First-principles data

- Zr2HfTiO8 [P1, no. 1], -0.5% biaxial strain in the (100) plane: LDA mean electron effective mass 2.32 m_e
- germanium(IV) nitride [Fd-3m, no. 227], on the lattice of Si3N4: GLLB-SC mean electron effective mass 0.38 m_e
- RuCo2PdSi8 [Pmmm, no. 47], at 4 GPa: r2SCAN calculated band gap 0.00 eV
- ThCu2Sn2 [P4/nmm], -1% biaxial strain in the (001) plane: r2SCAN+SOC density of states within about 0.2 eV of the Fermi level 0.228 states/eV per atom
- WMoSi4 [P2]: HSE06 calculated band gap 0.35 eV
- AgAl3 [P4/mmm, no. 123], on the lattice of CuAl3: PBE density of states within about 0.2 eV of the Fermi level 0.313 states/eV per atom, mean Fermi velocity 10.72 10⁵ m/s
- Co2Cd2N [Cmmm]: PET-OMat-S (machine-learned potential) (remark: not the ground state) formation energy 0.34 eV/atom
- ScGaAl2N4 [P-42m], at 10 GPa: PBEsol lowest optical phonon at the zone centre (negative if imaginary) 205.6 cm⁻¹, mean electronic relative permittivity 5.621
- nickel [Im-3m, no. 229]: LDA volume 10.1 Å³/atom; vs measured: Ni (Fm-3m): volume 10.94 Å³/atom (293 K, diffraction)
- TaMoC2 [R-3m, no. 166]: PBE lattice constant a 3.135 Å, lattice constant c 15.23 Å, density 11.56 g/cm³, mean distance to the nearest neighbour 2.210 Å, shortest distance from C to its first shell of neighbours 2.210 Å, longest distance from C to its first shell of neighbours 2.211 Å
- SrMg2As2 [P-3m1, no. 164]: PBEsol+D3(BJ) hole mass (harmonic mean over directions) 0.239 m_e
- NbW [P3m1, no. 156]: PBE density of states within about 0.2 eV of the Fermi level 0.849 states/eV per atom
- Mn3Co3Sn2 [P-4m2, no. 115], -2.4% biaxial strain in the (001) plane, other dimensions held: WC density of states within about 0.2 eV of the Fermi level 1.294 states/eV per atom, spin polarisation near the Fermi level -29.28 %, largest spin moment on one atom 2.701 μB
- NaLuAl4 [Pm, no. 6]: PW91 density of states within about 0.2 eV of the Fermi level 0.445 states/eV per atom
- Pb2HfTiO6 [R3m, no. 160]: r2SCAN (remark: doubtful: it includes the strain energy of another functional's geometry) formation energy -2.63 eV/atom
- ScZnGaO4 [R3m, no. 160]: PBE formation energy -2.38 eV/atom
- BaTaSbO6 [F-43m, no. 216], on the lattice of SrTaSbO6: LAK (remark: doubtful) hole mass (harmonic mean over directions) 1.465 m_e
- 1T-HfS2 [P-3m1]: GW (G0W0 from PBE) calculated band gap 1.79 eV; vs measured: band gap 1.96 eV (indirect)
- ZrSiC2 [P63mc]: HSE06 calculated smallest direct gap 1.585 eV
- anatase titania [I41/amd, no. 141], +1% uniaxial strain along [110]: Buckingham (force field) energy relative to the unstrained cell 0.553 meV/atom, uniaxial stress, positive in tension 1.588 GPa
- Heusler Co2FeGe: r2SCAN formation energy -0.23 eV/atom; vs measured: formation enthalpy -46 kJ/mol, or -0.12 eV per atom (give or take 0.022, at 298 K, by direct synthesis calorimetry)
- PbHgSe2 [R-3m, no. 166], at 3 GPa: MACE-MPA-0 (machine-learned potential) volume 25.5 Å³/atom
- potassium peroxide [P-62m, no. 189]: PBEsol (remark: without LO-TO splitting) highest zone-center phonon frequency 865 cm-1; vs measured: KO (Cmce): highest zone-centre phonon 762 cm⁻¹ (powder, Raman)
- TaNbO5 [Cmcm], at 4 GPa: SevenNet-0 (machine-learned potential) volume 18.9 Å³/atom
- Na3PS2Se2 [Fmm2, no. 42]: LDA hole mass (harmonic mean over directions) 0.678 m_e
- FeCo2Pt [Pmm2, no. 25]: PBEsol longest distance from Fe to its first shell of neighbours 2.648 Å
- Rh4SiAs [R-3m, no. 166]: r2SCAN+rVV10 density of states within about 0.2 eV of the Fermi level 0.465 states/eV per atom
- PtTa4C4Sn [P3m1, no. 156], at 3 GPa: PBEsol density of states within about 0.2 eV of the Fermi level 0.578 states/eV per atom
- Mg4ZrGeO8 [C2/m, no. 12]: SevenNet-l3i5 (machine-learned potential) bulk modulus 133 GPa
- TaVN2 [P3m1, no. 156]: SCAN (remark: doubtful: it includes the strain energy of another functional's geometry) formation energy -1.06 eV/atom
- HfF2I2 [Cmmm, no. 65]: HSE06@PBE calculated band gap 2.73 eV
- AlBNSb [P-6m2, no. 187]: r2SCAN+D3(BJ) lowest optical phonon at the zone centre (negative if imaginary) -220.6 cm⁻¹